{"compound": "trigonal CdHgZn2S4", "space_group": "No. 156", "method": "PW91", "theoretical direct gap E_g,dir [eV]": 0.609}
{"compound": "hexagonal CdTe", "method": "PBEsol0", "theoretical direct gap E_g,dir [eV]": 1.780, "observed": "CdTe (P63mc): band gap 1.47 eV (film, UV-Vis absorption)"}